Calculations on Pt3Pd3Ge2Si [Amm2, No. 38] with r2SCAN yield a unit cell dimension a of 3.566 Å, a unit-cell edge length b of 11.44 Å, a c lattice constant of 6.564 Å, a volumetric mass density of 13.37 g/cm^3 and a mean nearest-neighbor separation of 2.490 Å.

Calculations on Ca5B3O9F [Cm] (at 4 GPa) with r2SCAN yield a unit cell dimension a of 8.037 Å, a unit-cell edge length b of 15.83 Å, a c lattice constant of 3.483 Å, a volumetric mass density of 3.020 g/cm^3, a mean nearest-neighbor separation of 1.674 Å and a d_min(F–first shell) of 2.334 Å. As measured, Ca5B3O9F (Cm) has a = 8.129, b = 16.051, c = 3.539 Å (diffraction structure determination, on the paper's own axes).

Calculations on CsHF [C2/m, No. 12] (external pressure of 4.5 GPa) with r2SCAN yield a unit cell dimension a of 5.559 Å, a unit-cell edge length b of 5.559 Å, a c lattice constant of 7.612 Å, a volumetric mass density of 4.623 g/cm^3, a mean nearest-neighbor separation of 1.858 Å and a volumetric strain of -22.27 %.

With r2SCAN, we obtain for YCoBN [P4/nmm, No. 129] a unit cell dimension a of 3.464 Å, a c lattice constant of 7.460 Å, a volumetric mass density of 6.404 g/cm^3 and a mean nearest-neighbor separation of 1.864 Å.

Calculations on RuIn3 [P42/mnm, No. 136] (under uniaxial strain of +0.8% in the [110] direction) with r2SCAN yield a unit cell dimension a of 7.047 Å, a c lattice constant of 7.269 Å, a volumetric mass density of 8.198 g/cm^3, a mean nearest-neighbor separation of 2.674 Å, a d_min(In–first shell) of 2.653 Å and a maximum first-shell bond length around indium of 2.786 Å. Measurements on unstrained RuIn3 (P42/mnm) find a = 6.995, c = 7.236 Å (powder X-ray diffraction).

Calculations on InGaAsSb [I212121, No. 24] with r2SCAN yield a unit cell dimension a of 6.125 Å, a unit-cell edge length b of 6.130 Å, a c lattice constant of 12.18 Å, a volumetric mass density of 5.536 g/cm^3 and a mean nearest-neighbor separation of 2.579 Å.

With r2SCAN, we obtain for cubic perovskite SrSiO3 (external pressure of 15 GPa) a unit cell dimension a of 3.588 Å, a volumetric mass density of 5.885 g/cm^3, a mean nearest-neighbor separation of 1.943 Å, a d_min(Sr–first shell) of 2.537 Å, a maximum first-shell bond length around strontium of 2.537 Å and a volumetric strain of -5.613 %. When SrSiO3 (hexagonal SrSiO3) at ambient pressure is measured, the density is 3.65 g/cm³ (single crystal).

Calculations on SrO2 [Cmcm] (+2.25% uniaxial strain along [001]) with r2SCAN yield a unit cell dimension a of 5.124 Å, a unit-cell edge length b of 8.233 Å, a c lattice constant of 5.003 Å, a volumetric mass density of 3.764 g/cm^3, a mean nearest-neighbor separation of 1.826 Å and a d_min(O–first shell) of 1.495 Å. In experiments on unstrained SrO2 (I4/mmm), the density is 4.78 g/cm³.

Calculations on LiSbS [C2/m, No. 12] (external pressure of 3 GPa) with PBEsol yield a unit cell dimension a of 6.938 Å, a unit-cell edge length b of 4.216 Å, a c lattice constant of 8.308 Å, a volumetric mass density of 4.395 g/cm^3, a mean nearest-neighbor separation of 2.425 Å and an average nearest-neighbor distance at the 7-coordinate Li site of 2.641 Å.

Calculations on CdGeP2 chalcopyrite ((001) biaxial strain, ε = -0.5%) with HSE06 yield a unit cell dimension a of 5.733 Å, a c lattice constant of 10.90 Å, a volumetric mass density of 4.578 g/cm^3, a mean nearest-neighbor separation of 2.391 Å, a d_min(Cd–first shell) of 2.560 Å and a maximum first-shell bond length around cadmium of 2.560 Å. As measured, unstrained CdGeP2 (I-42d) has a = 5.741, c = 10.775 Å. As measured, unstrained CdGeP2 (chalcopyrite, I-42d) has a density of 4.48 g/cm³.

With r2SCAN, we obtain for Au2ZnGeTe4 [I-4, No. 82] a unit cell dimension a of 6.247 Å, a c lattice constant of 12.26 Å, a volumetric mass density of 7.235 g/cm^3 and a mean nearest-neighbor separation of 2.670 Å.

With r2SCAN, we obtain for TiPt4Al [Cmmm, No. 65] ((001) biaxial strain, ε = +3%) a unit cell dimension a of 4.178 Å, a unit-cell edge length b of 11.52 Å, a c lattice constant of 3.818 Å, a volumetric mass density of 15.45 g/cm^3, a mean nearest-neighbor separation of 2.593 Å and a d_min(Pt–first shell) of 2.569 Å.

With r2SCAN, we obtain for Cs4Br2IClF4 [Amm2, No. 38] a unit cell dimension a of 6.067 Å, a unit-cell edge length b of 6.083 Å, a c lattice constant of 20.47 Å, a volumetric mass density of 4.087 g/cm^3 and a mean nearest-neighbor separation of 2.620 Å.

With PBEsol, we obtain for TiMoRu6 [P4/mmm, No. 123] a unit cell dimension a of 3.813 Å, a c lattice constant of 7.598 Å, a volumetric mass density of 11.28 g/cm^3 and a mean nearest-neighbor separation of 2.681 Å.

Calculations on Al3P2As [I-4m2] (+0.5% biaxial strain in the (110) plane) with PBEsol yield a unit cell dimension a of 3.918 Å, a c lattice constant of 16.69 Å, a volumetric mass density of 2.823 g/cm^3, a mean nearest-neighbor separation of 2.393 Å, a d_min(Al–first shell) of 2.383 Å and a maximum first-shell bond length around aluminum of 2.442 Å.

Calculations on TiRu3O8 [Immm, No. 71] with r2SCAN yield a unit cell dimension a of 5.883 Å, a unit-cell edge length b of 6.537 Å, a c lattice constant of 6.540 Å, a volumetric mass density of 6.326 g/cm^3 and a mean nearest-neighbor separation of 1.929 Å.